Computed values

- YRe2SiC [Cmcm]: DFT-PBEsol V/N 15.3 Å^3/atom
- (11-20)-oriented InGaPSb surface [P3m1], film 6.3 angstroms in thickness: DFT-PBEsol surface formation energy 0.35 J/m2
- Al2PAs [R3m], neutral As vacancy, under +1.2% of biaxial strain in the (0001) plane ({111} on the underlying cubic axes), 52-atom cell: DFT-PBEsol cell spin magnetic moment 1 Bohr magnetons, maximum atom-resolved spin moment 0.106 Bohr magnetons
- TiNbGeSi3 [C2]: PET-OMAD-S (machine-learned potential) K0 146 GPa
- BC2N [Pmm2], Se_B, site fraction 1/8: DFT-PBEsol cell length a 2.562 Å, b lattice parameter 2.630 Å, lattice constant c 3.783 Å, average distance from the dopant site to its 4 nearest neighbors 1.966 Å, volume change per atom 9.127 %
- 1T-HfSe2, 2D form, 2 ML: r²SCAN+rVV10 conduction band minimum below the vacuum level 5.06 eV
- In6P2As3Sb [Cm]: PET-MAD-S 1.6 (machine-learned potential) V/N 28.4 Å^3/atom
- TaTiO4 [Cmmm], (010) surface, 13.6 Å film: DFT-PBE vacuum work function 4.34 eV
- ZrTi2N3 [I4/mmm], Mn substituting for Ti, 1 in 10: PET-OMat-S (machine-learned potential) substitutional energy 2.92 eV
- TaWMo, (010) film, about 14 Å thick (on the ordered crystal's own axes): AM05 near-Fermi-level density of states (DOS, window half-width ≈ 0.2 eV) 0.640 states/eV per atom
- ZnCl2 [I-42d], (110) surface, 10.3 Å film: AM05 surface formation energy 0.25 J/m2
- FeSb2 [Pnnm]: DFT-PBEsol computed band gap Eg 0.00 eV; vs lab value: band gap 0.03 eV (single crystal, thermally activated resistivity)